Y3Ni13B2 (P6/mmm): theory against experiment

Lattice constant c: calculated: PBE 10.88 Å; PBEsol 10.78 Å | lab: 10.906 Å (1.8 K, neutron powder diffraction); 10.919 Å (233 K, neutron powder diffraction)
Lattice constant a: calculated: PBE 4.939 Å; PBEsol 4.875 Å | lab: 4.959 Å (233 K, neutron powder diffraction); 4.942 Å (298 K)
Debye temperature: calculated: r2SCAN 467 K | lab: 374 K (from data over 0.3-300 K)